Simulation summary

- Ga6P5As (space group P3m1, #156), (0001)-plane biaxial strain: +1%: GFN1-xTB (tight binding) mean atomic volume 23.1 Å³/atom
- InGa3O6 (space group Cm, #8): GFN1-xTB (tight binding) mean atomic volume 11.9 Å³/atom
- NbMoN2 (space group P-3m1, #164), (11-20)-plane biaxial strain: +2%: PET-OMAD-S (machine-learned potential) mean atomic volume 10.5 Å³/atom
- Ba2Bi2O2Se3 (space group C2/m), +0.75% uniaxial strain along [010]: PBEsol mean atomic volume 26.2 Å³/atom [experiment: unstrained Ba2Bi2O2Se3 (P21/c): volume 26.45 Å³/atom (295 K, diffraction)]